In the lab, BeTe (F-43m) shows a band gap of 2.8 eV (indirect). B3 BeTe (based on the r2SCAN crystal structure) was studied in G0W0@r²SCAN, plus r²SCAN's shift by spin-orbit coupling, where its calculated band gap Eg equals 2.97 eV. melilite-type Ca2ZnSi2O7 was studied in r²SCAN+D4, where its ΔHf equals -3.03 eV/atom. Within r²SCANh, half-Heusler YNiSb (based on the r2SCAN crystal structure) is found to have a calculated min. direct gap of 1.62 eV. Measurements on RuS2 (Pa-3) find a smallest direct gap of 1.85 eV. Within PBE+D3, pyrite-type RuS2 is found to have a calculated min. direct gap of 0.82 eV. As measured, Cu3Sn (ε) has a formation enthalpy of -30 kJ/mol. ε-Cu3Sn in Cmcm was studied in revPBE+D3, where its ΔHf equals 0.00 eV/atom. As measured, MgS (Fm-3m) has a formation enthalpy of -345.8 kJ/mol, or -1.792 eV/atom (298 K). B3 MgS was studied in DFT (LDA), where its ΔHf equals -1.45 eV/atom. When BaY2CuO5 (Pnma) is measured, the ordered moment is 0.55 μB (orthorhombic Pnma, for Cu, neutron diffraction). Within DFT-PBE, green phase BaY2CuO5 is found to have a site-resolved spin magnetic moment of Cu of 0.54 Bohr magnetons. Within RPBE, Ba2TiGe2O8 in Cmm2 (remark: of the electrons alone, at long wavelengths) is found to have a refractive index n of 1.84 and a Δn of 0.0492. Experiment gives PtAs2 (Pa-3) a Debye temperature of 325 K (approximate). sperrylite (PtAs2) was studied in rVV10, where its compressional wave velocity vp equals 4.75 km/s, its transverse speed of sound equals 2.77 km/s and its Debye temperature TD equals 338 K. Within DFT-PBE, BaNd2Ti3O10 (barium neodymium titanium oxide) in P21/m (remark: 4f levels left out) is found to have a calculated band gap Eg of 2.33 eV. Within DFT (r2SCAN), AlB2-type NbB2 in P6/mmm is found to have a volume per atom of 9.2 Å³/atom. As measured, ZnFe2O4 (Fd-3m) has a = 8.44 Å. spinel ZnFe2O4 in Fd-3m was studied in r²SCAN0, where its a-axis lattice constant equals 8.394 angstrom. Measurements on CuHg(SeO3)2 (P21/c) find a volume of 14.51 Å³/atom (293 K, diffraction). CuHg(SeO3)2 in P21/c was studied in BLYP (remark: it relaxed far from the starting structure), where its volume per atom equals 44.4 Å³/atom. Measurements on NaCrSi2O6 (C2/c) find a volume of 10.46 Å³/atom (diffraction). NaCrSi2O6 in C2/c was studied in revPBE, where its volume per atom equals 11.1 Å³/atom. When CaO (Fm-3m) is measured, the bulk modulus is 117 GPa (rock salt, 298 K, adiabatic, pulse ultrasonics). CaO (calcium oxide) was studied in SCAN, where its bulk modulus equals 119 GPa. Within DFT-PBE, tetragonal ErPO4 (remark: the highest polar mode's) is found to have a TO phonon wavenumber at the Brillouin zone centre of 1016 cm⁻¹.